Computed values

IrO6Sr2Zn (I4/m), (101)-oriented surface by r2SCAN meta-GGA → surface energy γ 1.1 J m⁻²
Cs2MnSnTe4 (Fddd) by r2SCAN+rVV10 → average volume per atom 41 Å^3/atom; vs observed: volume = 41.67 Å³/atom (diffraction)
AsBrCa2 (R-3m) by r2SCAN+rVV10 → enthalpy of formation -1.8 eV per atom
HfAs (P213) by Ziman's formula (on r2SCAN's electron-phonon coupling, with PBEsol's spin-orbit correction) → d ln ρ_e-ph/dT at T = 300 K (r2SCAN, SOC-corrected where applicable) 0.359 % per K